Calculated properties

Crystal	Space group	System	Theory	Remark	Result	experiment
MgZn3O4 (magnesium zinc oxide)	P3m1	-	PBE	-	calculated lowest direct band-gap energy E_dir 1.139 eV	MgZn3O4 (alloy, P63mc): band gap 3.83 eV (film, optical absorption)
SnTiO3	Amm2	at 2.5 GPa	PBE	-	direction-averaged hole mass m_h (harmonic mean) 0.442 mₑ	-
InGaAl2P4 (indium gallium aluminum phosphide)	Cm	-4.5% biaxial strain in the (001) plane	PBEsol	-	m_e* 0.34 mₑ	-
B2Al3As4Sb	Cm	-	PET-OMat-S+D3(BJ) (machine-learned potential)	-	elastic-constant Debye temperature T_D 348.9 K	-
zirconium germanate	Cmmm	+1% uniaxial strain along [100]	PBEsol	-	d_max from O to its first coordination shell 2.116 Å; ⟨ε_⊥⟩ -0.205 %	-
GeP4SiZn2	Pc	+3.6% biaxial strain in the (010) plane	HSE06@PBE	-	calculated bandgap energy 1.5 eV	-
Al2SeTe	R3m	-	PBE+D3(BJ)	without LO-TO splitting	top zone-centre optical mode 447 1/cm	-
TiMoAlC (titanium molybdenum aluminum carbide)	P-3m1	at 4 GPa	r²SCAN	-	N(E) within ~0.2 eV of E_F 0.290 states/eV per atom	-
lutetium niobate	P2/c	-0.75% biaxial strain in the (001) plane	HSE06@PBE	-	calculated bandgap energy 5.5 eV	-
AgCuI2 (silver copper iodide)	P3m1	-	SevenNet-l3i5+D3(BJ) (machine-learned potential)	-	ΔH_f -0.3 eV/atom	-
NbSi6C7	R3m	-	GFN1-xTB (tight binding)	-	N(E) within ~0.4 eV of E_F 0.234 states/eV per atom	-
Ti4NbN5 (titanium niobium nitride)	C2/m	+2% uniaxial strain along [100], other dimensions held	GFN1-xTB (tight binding)	-	strain energy E_s 4.047 meV per atom; uniaxial normal stress (compression negative) 7.170 GPa	-
Ge2Si2Sn	R3m	-1.2% biaxial strain in the (0001) plane	PBE	-	out-of-plane strain normal to (0001) 0.651 %	-
α-sodium trioxovanadate(V)	-	-	HSE06	-	calculated lowest direct band-gap energy E_dir 4.842 eV	band gap 3.1 eV (powder, 295 K, diffuse reflectance)
Ba2ZrPbO6 (barium zirconium lead oxide)	Fm-3m	+0.75% biaxial strain in the (111) plane	r²SCAN	-	calculated bandgap energy 2.6 eV	-
β-Si3N4	P63/m	at 15 GPa	r²SCAN	-	direction-averaged hole mass m_h (harmonic mean) 0.985 mₑ	-